Calculated properties

According to DFT-r2SCAN, alpha-FeSO4 (space group Cmcm) has a calculated least direct gap of 0.98 eV.
At the DFT-HSE06 level, monoclinic titanium trisulfide (TiS₃) (space group P2₁/m) shows a calculated least direct gap of 1.10 eV. Measurements on TiS3 (P21/m) find a band gap of 1.3 eV.
According to DFT-HSE06, Zn(CN)2 (space group P42nm) has a calculated least direct gap of 7.72 eV, a density of 1.86 g/cm³ and an energy above competing phases of 267 meV/atom. Experimentally, Zn(CN)2 (phase not stated) has a density of 1852 kg/m³ (298 K).
According to r2SCAN+U, monoclinic BCo₃O₆ (space group P2₁) (spin polarization neglected) has a calculated least direct gap of 0.69 eV.
According to DFT-HSE06, spinel S₄Sc₂Zn has a calculated least direct gap of 1.54 eV. Measurements on it find a band gap of 2.07 eV (powder, diffuse reflectance).
At the r2SCAN+rVV10 level, monoclinic IS₄Sb₃ (space group P2₁/m) (spin polarization neglected) shows a calculated least direct gap of 1.32 eV.
According to DFT-HSE06, monoclinic Rb₂S₂Te (space group C2/c) has a calculated least direct gap of 1.97 eV.
At the HSE06+D3 level, rhombohedral Br₂CuLi (space group R3̄m) shows a calculated least direct gap of 4.33 eV, a density of 3.99 g/cm³ and an energy above competing phases of 112 meV/atom.